First-principles data

When the (111) surface of Co (Fm-3m) (12.0 Å film) is calculated with LDA (remark: doubtful: it includes the strain energy of another functional's geometry), the surface formation energy is 2.6 J m-2. Experiment gives Co (Fm-3m) a mean surface energy of 2.282 J/m² (high temperature, near melting point). We ran r2SCAN+D3(BJ) on P substituting for O (site 7 of 8) in SnSiO4 (P21) (1 in 16) and found that its net μ_spin per cell is 1 μ_B and its largest single-site spin moment (m_max) is 0.325 μ_B. We ran r2SCAN on a ScAu2(001) slab (I4/mmm) (4.4 Å thick film) and found that its near-Fermi-level density of states (DOS, window half-width ≈ 0.2 eV) is 0.734 states/eV per atom. We ran LDA on a pyrite-type OsS2(001) slab (Pa-3) (11.3 Å thick film) (remark: doubtful: it includes the strain energy of another functional's geometry) and found that its surface formation energy is 1.8 J m-2. When an AlGaN2(100) slab (P-4m2) (7.9 Å thick film) is calculated with r2SCAN, the calculated min. direct gap is 2.601 eV. We ran PBEsol on the (10-10) surface of wurtzite GaSb (P63mc) (7.5 Å film) and found that its surface formation energy is 0.5 J m-2. We ran PBEsol on Zr substituting for Ti in TiAu2 (I4/mmm) (1 in 9) and found that its near-Fermi-level density of states (DOS, window half-width ≈ 0.4 eV) is 0.661 states/eV per atom, its spin polarization P close to the Fermi level is 20.26 %, its net μ_spin per cell is 2.669 μ_B and its largest single-site spin moment (m_max) is 0.311 μ_B. When a Pb5SSe2Te2(11-20) slab (R3m) (8.8 Å thick film) is calculated with PW91, the E_vac − E_CBM is 3.6 eV. We ran r2SCAN on CSi3 (Cm) and found that its near-Fermi-level density of states (DOS, window half-width ≈ 0.4 eV) is 0.133 states/eV per atom. We ran MACE-MPA-0 (machine-learned potential) on a TaW(010) slab (Cmmm) (11.6 Å thick film) and found that its surface formation energy is 2.8 J m-2. When SnSi3O8 (C2) is calculated with HSE06@PBE, the calculated energy gap is 5.4 eV. When orthorhombic NiGe is calculated with PBE, the lattice constant a is 5.398 angstrom, the length of lattice vector b is 3.484 angstrom, the cell length c is 5.845 angstrom, the crystal density is 7.935 g/cm3, the mean nearest-neighbour (NN) spacing is 2.355 angstrom and the minimum atomic pair distance r_min is 2.355 angstrom. When NiGe (Pnma) is measured, a = 5.381, b = 3.428, c = 5.811 Å (diffraction, on the paper's own axes). We ran PBEsol on TaZrS4 (P2/m) and found that its near-Fermi-level density of states (DOS, window half-width ≈ 0.2 eV) is 0.338 states/eV per atom. When a (11-20)-oriented film of HfAl (approximately 8 Å thick, with Lu on the outermost Al sites) is calculated with PBE, the mean nearest-neighbour (NN) spacing is 2.920 angstrom, the thickness excluding van der Waals radii is 6.520 angstrom and the nearest-neighbor distance between a substituted site and the rest of the film is 3.028 angstrom. We ran PBEsol on a (001)-oriented film of InCl (approximately 9 Å thick, with Li on the outermost In sites) and found that its calculated min. direct gap is 2.582 eV. When substitutional Se on the S site (site 3 of 4) in WMo3S4Te4 (P3m1) (substituted fraction x = 1/16) is calculated with r2SCAN+rVV10, the lattice constant a is 3.343 angstrom, the cell length c is 26.84 angstrom, the ⟨d⟩ from the doped site to its 3 NNs is 2.559 angstrom and the volume change per atom is 0.435 %. When Mg4Cd3O7 (C2/m) is calculated with SevenNet-l3i5 (machine-learned potential), the modulus of rigidity (Hill average) is 65.42 GPa, the Young's modulus (Voigt–Reuss–Hill average) is 169.6 GPa, the Γ-point frequency of the computational cell's topmost phonon branch is 541.8 cm^-1, the Poisson's ratio νH in the Hill approximation is 0.296, the longitudinal sound speed in the polycrystalline material is 6.333 km s⁻¹ and the vt (polycrystal) is 3.406 km s⁻¹. We ran HSE06 on the (110) surface of diamond cubic Si (Fd-3m) (5.8 Å film, hydrogen-capped) and found that its calculated min. direct gap is 2.222 eV. Experiment gives bulk Si (diamond, Fd-3m) a smallest direct gap of 3.4 eV (approximate). We ran rev-vdW-DF2 on PbSnSSe (P3m1) and found that its lattice constant a is 4.116 angstrom and its cell length c is 7.629 angstrom. We ran PBEsol on a Be3ZnS2Se2(11-20) slab (R3m) (3.6 Å thick film) and found that its E_vac − E_CBM is 2.8 eV. We ran HSE06 on Al2PAs (Pm) and found that its calculated widest DOS gap near the Fermi level EF is 2.021 eV and its calculated energy separation between the highest filled and lowest empty states is 2.021 eV. We ran WC on a chalcopyrite CuAlTe2(110) slab (8.5 Å thick film) (remark: doubtful: it includes the strain energy of another functional's geometry) and found that its surface formation energy is 0.4 J m-2. We ran PET-OMAD-S (machine-learned potential) on the (110) surface of antifluorite Li2S (Fm-3m) (8.1 Å film) and found that its surface formation energy is 0.6 J m-2. We ran WC on a ZnO(10-10) slab (11.4 Å thick film) (remark: doubtful: it includes the strain energy of another functional's geometry) and found that its surface formation energy is 1.0 J m-2.